| Formula | Space group | Case | measured | Theory | Remark | Result |
|---|---|---|---|---|---|---|
| TaIrGe | F-43m | - | - | r²SCAN | - | net spin moment 0.00 μ_B/atom |
| Si3As4 | C2/m | - | - | HSE06 | - | computed Eg (direct) 1.44 eV |
| BiLiSe2 | R-3m | (10-17) slab | - | r2SCAN+rVV10 | - | surface formation energy 0.45 J m⁻² |
| Nd2CuO4-type PdLa2O4 | - | - | volume = 14.82 Å³/atom (diffraction) | r²SCAN | - | average volume per atom 14.8 Å³ per atom |
| vanadium dioxide(B) | - | (60-1) slab | - | r²SCAN | - | surface formation energy 0.89 J m⁻² |
| Ga3PtIr | P-4c2 | - | - | r²SCAN | - | average volume per atom 15.9 Å³ per atom |
| corundum-type Mg4Ta2O9 | P-3c1 | - | - | r²SCAN | - | r2SCAN Boltzmann-transport lattice thermal conductivity κl along the best-conducting direction at room temperature 8.45 W/m-K |
| V4BP3 | P63/mmc | - | - | r²SCAN | - | modulus of rigidity 123 GPa; elastic modulus (E) 304 GPa |
| RhVO4 (rhodium vanadate) | Cmm2 | - | - | r2SCAN+U | - | enthalpy of formation -1.76 eV per atom |
| GaZnSbTe | R3m | - | - | HSE06 | - | net spin moment 0.00 μ_B/atom |
| LiTlS2 | I-42d | - | - | HSE06 | - | computed Eg (direct) 2.20 eV |
| NdTeSe | P4/nmm | - | - | r2SCAN+rVV10 | - | D_calc 7.04 g/cm^3; E_hull (compound itself excluded from the hull) 62 meV/atom; density of states at the Fermi level 0.20 per eV per atom |
| Ti6Be2C7 | R-3m | (0001) surface | - | r²SCAN | - | surface formation energy 1.87 J m⁻² |
| Ti3Sc2O9 | Cmc21 | - | - | HSE06 | - | computed Eg (direct) 4.45 eV |
| Cr3Tc2C4 | R3m | (10-14) surface, no spin | - | r²SCAN | - | surface formation energy 3.12 J m⁻² |
| W3TiP4 | P-6m2 | - | - | r²SCAN | - | average volume per atom 15.8 Å³ per atom |
| MgVO2 | I41/amd | - | - | r2SCAN+U | - | D_calc 4.58 g/cm^3; E_hull (compound itself excluded from the hull) 9 meV/atom |
| dimorphite (tetraarsenic trisulfide) | - | - | volume = 26.08 Å³/atom (diffraction) | r2SCAN+rVV10 | - | average volume per atom 26.1 Å³ per atom |
| NiS2 (nickel disulfide) | P-3m1 | - | NiS2 (Pa-3): volume = 15.33 Å³/atom (diffraction) | r2SCAN+rVV10, at 300 K with vibrations | - | phonon-corrected volume V at room temperature from the r2SCAN meta-GGA 15.77 Å³ per atom |
| ScSe2 | C2/m | - | - | r²SCAN | - | D_calc 4.59 g/cm^3; E_hull (compound itself excluded from the hull) 58 meV/atom; atomization energy per atom 4.61 eV per atom |
| Mo3LaPb2O12 | P-1 | - | - | r2SCAN+U | the magnetic order is undecided | site magnetic moment (max.) 0.46 μ_B; saturation magnetisation μ_0M_s 0.04 T; energy by which FM order is favored over the best competing order 0.0 meV per magnetic atom |
| CuMgAs | I-4c2 | temperature: 600, bands: hse06, doping: 21 | - | r2SCAN's bands fitted to HSE06's (with spin-orbit coupling) | - | band gap Eg used in the calculation (HSE06 including spin–orbit interaction, overlap counted as negative) 0.72 eV |
| Y3C2S | P63/mmc | - | - | PBEsol | - | D_calc 5.06 g/cm^3; E_hull (compound itself excluded from the hull) 159 meV/atom; density of states at the Fermi level 0.47 per eV per atom |
| ZnGa4ON4 | R3m | - | - | r²SCAN | - | optical dielectric constant calculated with r2SCAN 5.30 |